Ag<sub>3</sub>Sb<sub>3</sub>Te<sub>2</sub> in P4/mmm by r2SCAN => bulk modulus B 63 GPa
CsSbTeO6 in Imma, start: r²SCAN by G0W0@r2SCAN => lowest direct r2SCAN+G0W0 bandgap 3.75 eV, difference between the direct and fundamental band gaps (G0W0 from r2SCAN) 0.42 eV
Ta<sub>2</sub>SiTe<sub>4</sub> in P-1 by r2SCAN+rVV10 => bulk modulus B 42 GPa
molybdenum sulfide selenide in P-6m2 by r2SCAN+D4 => calculated E<sub>gap</sub> 0.65 eV; vs lab value: MoSeS (P3m1): optical gap = 1.68 eV (film, 1 layer, photoluminescence)
ZrCdTl6 in P4/mmm, (102) surface by r2SCAN (remark: perhaps lowered by a distortion) => surface energy per unit area 0.43 J/m^2
NaGe<sub>3</sub>P<sub>3</sub> in Pmc2<sub>1</sub>, temperature: 300 by Boltzmann equation in r2SCAN+rVV10 => average κ<sub>L</sub> at 300 K (BTE, r2SCAN) 3.94 W/(m·K), smallest principal value of the lattice thermal conductivity tensor at 300 K from the Boltzmann transport equation with r²SCAN 0.81 W/(m·K), r2SCAN Boltzmann-transport lattice thermal conductivity anisotropy (highest/lowest direction) at 300 K 11.25, r2SCAN BTE mode-averaged phonon linewidth normalized by frequency at 300 K 1.17 %, proportion of κ<sub>L</sub> due to wave-like phonon tunnelling at 300 K (Boltzmann equation, r2SCAN) 2.28 %
Hf<sub>3</sub>Co<sub>2</sub>Cu<sub>2</sub>Sb<sub>4</sub> in P-4m2 by HSE06 => calculated smallest direct band-gap energy E<sub>g</sub>,dir 0.43 eV
Ti<sub>2</sub>GaO in P6<sub>3</sub>/mmc by r2SCAN => D<sub>calc</sub> 5.92 g/cm^3, E<sub>hull</sub> (compound itself excluded from the hull) 106 meV atom⁻¹, cohesive energy of the solid 5.35 eV per atom, N(E<sub>F</sub>) 0.61 per eV per atom
Ba<sub>2</sub>SiSb<sub>4</sub> in P-1 by r2SCAN => bulk modulus B 30 GPa
tantalum diarsenide in C2/m by r2SCAN+rVV10 => mean atomic volume 17.9 Å³ per atom
lead nickel vanadate in I4<sub>1</sub>cd by r2SCAN+U => bulk modulus B 95 GPa
Pd<sub>2</sub>HfS<sub>6</sub> in R-3m by r2SCAN+rVV10 => bulk modulus B 42 GPa
Ba<sub>4</sub>AgHgSnSb in R3m, (0001) surface by r2SCAN+rVV10 (remark: may be polar) => surface energy per unit area 0.57 J/m^2
Mn<sub>2</sub>GeSi in P2<sub>1</sub> by r2SCAN => shear modulus μ 92 GPa, E 227 GPa
LiSn in Cmcm by rev-vdW-DF2 => formation energy per atom -0.31 eV per atom; vs lab value: LiSn (ζ): formation enthalpy = -70.2 kJ/mol
Ba<sub>3</sub>Rh<sub>2</sub>F<sub>12</sub> in Pn-3m by HSE06 => calculated E<sub>gap</sub> 4.61 eV